{"formula": "Na₂TlInI₄", "sg": "P2/m, #10", "xc": "hybrid DFT (HSE06)", "calculated energy band gap [eV]": 3.01}
{"formula": "MgPb2SnTe4", "sg": "C2/m", "xc": "mBEEF", "calculated energy band gap [eV]": 0.43}
{"formula": "Sc₂OSeF₂", "sg": "R3̄m, #166", "xc": "evGW@r2SCAN", "calculated energy band gap [eV]": 3.98}
{"formula": "magnesium metavanadate (MgV₂O₆)", "sg": "C2/m, #12", "case": "under biaxial strain of +1.6% in the (001) plane", "xc": "hybrid DFT (HSE06)", "remark": "doubtful: this method may have relaxed the cell to another structure than the given one", "calculated energy band gap [eV]": 4.14}
{"formula": "MgPb7SSe7", "sg": "P3m1", "xc": "M05-2X", "remark": "doubtful: the cells may differ in a second way, such as a distortion that only some of them made, so their differences needn't come from the stated change", "calculated energy band gap [eV]": 3.92}
{"formula": "Mg3InN", "sg": "Pm-3m", "xc": "hybrid DFT (HSE06)", "calculated energy band gap [eV]": 0.00}
{"formula": "strontium thioaluminate (SrAl₂S₄)", "sg": "Cccm, #66", "xc": "r2SCAN+D3(BJ)-ATM", "calculated energy band gap [eV]": 4.34}
{"formula": "chalcopyrite magnesium silicon arsenide", "sg": "I4̄2d, #122", "xc": "AM05", "calculated energy band gap [eV]": 1.14, "observed": "band gap = 1.83 eV"}
{"formula": "Cu₂MnZrSe₄", "sg": "Fmm2, #42", "xc": "HISS", "calculated energy band gap [eV]": 2.60}
{"formula": "InSb₃SeTe₅", "sg": "R3m, #160", "xc": "DFT (PBEsol)", "remark": "doubtful: the gap is so narrow that the bands may be crossed or inverted", "calculated energy band gap [eV]": 0.05}
{"formula": "Cs₂AgRhH₆", "sg": "P3̄m1, #164", "xc": "hybrid DFT (HSE06)", "calculated energy band gap [eV]": 3.69}
{"formula": "KRh₂P₂", "sg": "I4/mmm, #139", "xc": "hybrid DFT (HSE06)", "calculated energy band gap [eV]": 0.00}
{"formula": "Ga₂PSb", "sg": "R3m, #160", "xc": "hybrid DFT (HSE06)", "calculated energy band gap [eV]": 0.29}
{"formula": "arsenopyrite-type FeAsTe", "xc": "DFT-LDA", "calculated energy band gap [eV]": 0.57}
{"formula": "K₂CdSiS₃Te", "sg": "Cm, #8", "case": "lattice parameters set to Ag₂CdSiS₃Te values", "xc": "hybrid DFT (HSE06)", "calculated energy band gap [eV]": 2.28}
{"formula": "Hg₄SeS₃", "sg": "Amm2, #38", "xc": "r2SCAN+D3(BJ)-ATM", "calculated energy band gap [eV]": 0.00}
{"formula": "In3Ga2P4Sb", "sg": "Cm", "xc": "GLLB-SC", "calculated energy band gap [eV]": 0.98}
{"formula": "1T-hafnium(IV) sulfide", "xc": "rev-vdW-DF2", "calculated energy band gap [eV]": 0.98, "observed": "band gap = 2.0 eV (indirect)"}
{"formula": "Mg₂AgInSe₄", "sg": "I4̄2m, #121", "case": "under biaxial strain of +0.75% in the (100) plane", "xc": "r2SCAN+D3(BJ)", "calculated energy band gap [eV]": 1.63}
{"formula": "ZnHgSn2As4", "sg": "I-4", "xc": "HISS", "calculated energy band gap [eV]": 0.50}
{"formula": "Sn₃SeTe₂", "sg": "Immm, #71", "case": "lattice parameters set to Pb₃SeTe₂ values", "xc": "hybrid DFT (HSE06)", "calculated energy band gap [eV]": 0.25}
{"formula": "Zn₂GeSiN₄", "sg": "I4̄2m, #121", "xc": "hybrid DFT (HSE06)", "calculated energy band gap [eV]": 3.23}
{"formula": "VPd₃", "sg": "Pm3̄m, #221", "xc": "LAK", "remark": "not the ground state", "calculated energy band gap [eV]": 0.00}
{"formula": "Mg₃Hf₂TiZr₃Pd₃", "sg": "Cmm2, #35", "xc": "DFT (PBEsol)", "remark": "doubtful: it relaxed to a cell whose proportions differ from the given one's by over 8%", "calculated energy band gap [eV]": 0.00}
{"formula": "ScZr₂N₃", "sg": "Immm, #71", "xc": "rSCAN", "calculated energy band gap [eV]": 0.00}
{"formula": "In2GaP2Sb", "sg": "I-4m2", "xc": "LAK", "calculated energy band gap [eV]": 0.77}
{"formula": "AlPSiS", "sg": "P3m1", "case": "on the lattice of AlAsSiS", "xc": "rev-vdW-DF2", "calculated energy band gap [eV]": 1.07}
{"formula": "Rb₄Br₃I", "sg": "Cmmm, #65", "xc": "GAM", "calculated energy band gap [eV]": 3.52}
{"formula": "YTi₂Ge₂", "sg": "I4/mmm, #139", "xc": "WC", "calculated energy band gap [eV]": 0.00}
{"formula": "Sr3PbO4", "sg": "Amm2", "xc": "N12-SX", "calculated energy band gap [eV]": 2.92}
{"formula": "Ag₂CdGeS₂Se₂", "sg": "Fmm2, #42", "xc": "B1WC", "calculated energy band gap [eV]": 1.10}
{"formula": "Al₅As₃Bi₂", "sg": "R3m, #160", "xc": "PBE0", "calculated energy band gap [eV]": 1.16}